| Compound | Space group | Case | Method | Remark | Result | experimental value |
|---|---|---|---|---|---|---|
| Hg3AsS4Br | P63mc, no. 186 | - | r2SCAN-L | - | volume 26.2 Å³/atom | - |
| Cs2Hg3S4 | Ibam, no. 72 | r2SCAN+rVV10 optimized structure | an optimally tuned hybrid with spin-orbit coupling | - | calculated band gap 3.36 eV | band gap = 2.81 eV (direct) |
| tistarite (dititanium trioxide) | - | - | LAK | - | bulk modulus 205 GPa | bulk modulus = 207.63 GPa (α-Al2O3 type, 296 K, adiabatic, Hill average of single-crystal constants, ultrasonic pulse) |
| Aurivillius-phase strontium bismuth niobium oxide | Cmc21, no. 36 | - | DFT-r2SCAN | - | lattice constant a 24.989 Å; lattice constant b 5.571 Å; lattice constant c 5.587 Å | a = 25, b = 5.506, c = 5.506 Å (diffraction, on the paper's own axes) |
| alpha-MgH2 | P42/mnm | on the r2SCAN structure | DFT-HSE06 | - | calculated band gap 4.85 eV | - |
| galena (lead monosulfide) | - | - | LAK | - | longitudinal speed of sound 3.63 km/s; transverse speed of sound 2.06 km/s; Debye temperature 220 K | longitudinal speed of sound = 3460 m/s, or 3.46 km/s (NaCl type), transverse speed of sound = 1840 m/s (cubic, 298 K), Debye temperature = 228 K |
| HoNiSb | F-43m, no. 216 | - | optB86b-vdW | 4f levels left out | calculated least direct gap 1.19 eV | - |
| B2 YRh | Pm-3m | - | LAK | - | energy of formation -0.86 eV/atom | formation enthalpy = -152 kJ/mol |
| Mn3Sn | P63/mmc, no. 194 | - | HSEsol | in its own antiferromagnetic order | net moment 0.00 μB/atom | - |
| monoclinic MoO2 | P21/c | - | r2SCANh | - | spin moment of Mo 0.48 μB | - |
| zinc gallium oxide spinel | - | - | revPBE | - | highest phonon at Γ with LO-TO splitting 647 cm⁻¹ | - |
| CsSbSe2 | P21/c, no. 14 | r2SCAN+rVV10 optimized structure | G0W0 and the Bethe-Salpeter equation, for the lowest exciton, which may be dark or indirect | estimated for the indirect exciton, with the direct one at 2.25 eV | calculated optical gap 2.01 eV | - |